Calculated properties

Cd2HgZnS4 in P3m1 (-2% uniaxial strain along [11-20]) was studied in PBEsol, where its lattice constant a equals 4.049 Å, its cell length c equals 13.38 Å, its D_calc equals 5.495 g cm⁻³, its mean nearest-neighbour (NN) spacing equals 2.446 Å, its shortest Cd–X distance (X in the first shell) equals 2.500 Å and its longest Cd–X distance (X = first-shell neighbor) equals 2.521 Å.
Experimentally, CuAlCr4S8 (F-43m) at ambient pressure has a = 9.941 Å (300 K, synchrotron powder XRD). CuAlCr4S8 in #216 (under 12 GPa pressure) was studied in PBE, where its lattice constant a equals 9.625 Å, its D_calc equals 4.134 g cm⁻³, its mean nearest-neighbour (NN) spacing equals 2.236 Å, its shortest S–X distance (X in the first shell) equals 2.202 Å, its longest S–X distance (X = first-shell neighbor) equals 2.367 Å and its volume change equals -9.803 %.
In experiments on unstrained MoSi2 (hexagonal C40, P6222), a = 4.642, c = 6.529 Å (metastable phase). In experiments on unstrained MoSi2 (β, CrSi2 type, P6222), the density is 6.32 g/cm³. Within PBEsol, hexagonal MoSi2 (uniaxial strain ε = +0.8% along [1-100]) is found to have a lattice constant a of 4.603 Å, a cell length c of 6.557 Å, a D_calc of 6.327 g cm⁻³, a mean nearest-neighbour (NN) spacing of 2.550 Å, a shortest Mo–X distance (X in the first shell) of 2.560 Å and a longest Mo–X distance (X = first-shell neighbor) of 2.685 Å.
Within PBEsol, AuAlTe2 in #156 (ε_biax = -1.2% in the (0001) plane) is found to have a lattice constant a of 4.375 Å, a cell length c of 7.190 Å, a D_calc of 6.677 g cm⁻³, a mean nearest-neighbour (NN) spacing of 2.633 Å, a shortest Al–X distance (X in the first shell) of 2.573 Å and a longest Al–X distance (X = first-shell neighbor) of 2.750 Å.
Ni3Al2Sb2 in Cm was studied in PBE, where its lattice constant a equals 11.76 Å, its unit cell dimension b equals 3.940 Å, its cell length c equals 5.096 Å, its D_calc equals 6.912 g cm⁻³, its mean nearest-neighbour (NN) spacing equals 2.500 Å and its β angle of the conventional unit cell equals 105.4 deg.
Within PBE, WTiO4 in #65 (ε_biax = -2% in the (010) plane) is found to have a lattice constant a of 6.543 Å, a unit cell dimension b of 6.974 Å, a cell length c of 2.811 Å, a D_calc of 7.654 g cm⁻³, a mean nearest-neighbour (NN) spacing of 1.965 Å and a shortest O–X distance (X in the first shell) of 1.933 Å.
Hf2TiO6 in I4/mmm (at 8 GPa) was studied in PBEsol, where its lattice constant a equals 3.474 Å, its cell length c equals 14.74 Å, its D_calc equals 9.346 g cm⁻³, its mean nearest-neighbour (NN) spacing equals 2.118 Å, its shortest Ti–X distance (X in the first shell) equals 2.097 Å and its longest Ti–X distance (X = first-shell neighbor) equals 2.097 Å.
Within PBE, PrNiP4 in Pbam is found to have a lattice constant a of 7.502 Å, a unit cell dimension b of 16.84 Å and a cell length c of 3.721 Å.